Simulation summary

We ran hybrid DFT (HSE06) on AlIn$_{5}$P$_{3}$Sb$_{3}$ (Amm2) and found that its calculated band gap is 0.0 eV.
When Ni$_{3}$RuCu$_{3}$Mo (Amm2) is calculated with DFT (r2SCAN), the formation energy is 0.2 eV per atom.
We ran DFT (r2SCAN) on GaBP2 (P3m1) (+1.6% biaxial strain in the (11-20) plane, other dimensions held) and found that its mean distance to the nearest neighbour is 2.121 Å, its shortest distance from Ga to its first shell of neighbours is 2.265 Å and its longest distance from Ga to its first shell of neighbours is 2.389 Å.
When NbZrSe2Te2 (C2/m) is calculated with r2SCAN+D3(BJ), the density of states within about 0.2 eV of the Fermi level is 0.469 states/eV per atom, the shear modulus (Hill average) is 24.66 GPa, the Young's modulus (Hill average) is 59.14 GPa and the Poisson's ratio (Hill average) is 0.199.
We ran DFT (r2SCAN) on In$_{3}$CdZn$_{2}$Ba$_{6}$ (Immm) and found that its volume is 37 Å³ per atom.
We ran DFT (r2SCAN) on ordered Ge$_{0.5}$Si$_{3.5}$C (R3m) (-0.5% biaxial strain in the (11-20) plane) and found that its volume is 16 Å³ per atom.
We ran HISS on Bi$_{2}$LaO$_{4}$Cl (P4/mmm) (+0.5% biaxial strain in the (001) plane) and found that its electron effective mass is 0.30 electron masses.
When WAs$_{4}$ (C2/c) is calculated with SevenNet-0 (machine-learned potential) (remark: doubtful: it relaxed to a cell whose proportions differ from the given one's by over 8%), the bulk modulus is 93 GPa.
When CO$_{2}$ (carbon dioxide) (P6$_{2}$22) is calculated with HSE12s, the calculated band gap is 9.2 eV.
We ran r2SCAN+D3(BJ) on laitakarite (Bi$_{4}$Se$_{3}$) (+1.2% uniaxial strain along [11-20]) and found that its volume is 31 Å³ per atom. Experiment gives unstrained Bi4Se3 (R-3m) a volume of 30.08 Å³/atom (diffraction).
We ran hybrid DFT (HSE06) on HgPdCs$_{2}$Br$_{6}$ (I4/mmm) (-3% uniaxial strain along [100]) and found that its lattice constant c is 11.47 Å, its density is 4.814 g/cm³, its mean distance to the nearest neighbour is 2.745 Å, its shortest distance from Br to its first shell of neighbours is 2.449 Å, its longest distance from Br to its first shell of neighbours is 2.463 Å and its mean transverse strain is 1.013 %.
When SnHf$_{2}$Mg$_{2}$O$_{8}$ (C2/m) is calculated with G0W0+BSE, the refractive index at 589 nm with excitons is 1.956.